Computed values

ZrRu4Al3 (P4/mmm) was studied in MACE-MPA-0 (machine-learned potential), where its lowest optical phonon at the zone centre (negative if imaginary) equals 103.3 cm⁻¹.

Within r²SCAN+D3(BJ), SeO2 (Pmc21) (+1% uniaxial strain along [010]) is found to have a volume of 14.2 Å³ per atom. Experiment gives unstrained SeO2 (P42/mbc) a volume of 14.75 Å³/atom (286 K, diffraction).